First-principles data

Task: estimate the r2SCAN meta-GGA result for alpha-aluminum fluoride (R-3c, #167).
Answer: bulk modulus B0 48 GPa
In the lab, it shows a bulk modulus of 53.06 GPa (powder, 295 K, diamond-anvil X-ray diffraction).

Task: estimate the DFT (PBEsol) result for Li2SiS3 (Cc).
Answer: bulk modulus B0 38 GPa

Q: What does DFT-LDA give for Pb2HgSnSe4 (P2/m, #10)?
A: The bulk modulus B0 is 62 GPa.

Q: What does HSE06 hybrid DFT give for LaAgMg3In2 (P-4m2, #115)?
A: The bulk modulus B0 is 49 GPa.